r²SCAN gives α-quartz SiO2 (P3_121, trigonal) a formation energy of -3.02 eV per atom. When it is measured, the formation enthalpy is -910.6 kJ/mol (298.15 K, CODATA key value). SevenNet-0 (machine-learned potential) predicts that ZrSiO4 (Cmmm, orthorhombic) has a formation energy of -2.83 eV per atom. When ZrSiO4 (zircon, I41/amd) is measured, the formation enthalpy is -2034.2 kJ/mol (298 K). PET-MAD-S 1.6+D3(BJ) (machine-learned potential) predicts that AlY5As6 (P-6m2, hexagonal) has a formation energy of -1.31 eV per atom. GGA-PBEsol gives GePb2C2 (R3m) a formation energy of 0.87 eV per atom. r²SCAN gives Co3PtSi4 (R3) (remark: doubtful: it includes the strain energy of another functional's geometry) a formation energy of -0.41 eV per atom. GGA-PBE predicts that Nb2Ta2HfN5 (I4mm, tetragonal) (remark: doubtful: it includes the strain energy of another functional's geometry) has a formation energy of -1.18 eV per atom. LDA gives Sn2Ge5C (P3m1, trigonal) (remark: doubtful: it includes the strain energy of another functional's geometry) a formation energy of 0.35 eV per atom. vdW-DF-cx gives InGaS2 (R3m) a formation energy of -0.68 eV per atom. GGA-PBE predicts that CoFeCr4S8 (F-43m) (remark: not the ground state; doubtful: it includes the strain energy of another functional's geometry) has a formation energy of -0.58 eV per atom. MACE-MPA-0 (machine-learned potential) predicts that CuGe3Se3Te (P4/mmm) has a formation energy of -0.11 eV per atom. r²SCAN gives W2F5 (Imma, orthorhombic) (remark: doubtful: it includes the strain energy of another functional's geometry) a formation energy of -1.45 eV per atom. PET-OMat-S (machine-learned potential) predicts that NaLiSe2 (P63/mmc) has a formation energy of -0.83 eV per atom. GGA-PBE predicts that TaNbO5 (Pm) has a formation energy of -2.77 eV per atom. AM05 gives PdPt2TiSi4 (Pm, monoclinic) (remark: doubtful: it includes the strain energy of another functional's geometry) a formation energy of -0.64 eV per atom. LAK predicts that RbBF4 (P4/mbm, tetragonal) (remark: doubtful: it includes the strain energy of another functional's geometry) has a formation energy of -2.66 eV per atom. Experimentally, RbBF4 (Pnma) has a formation enthalpy of -1880 kJ/mol. GGA-PBEsol gives Cd5CuO6 (P31m, trigonal) a formation energy of -0.86 eV per atom.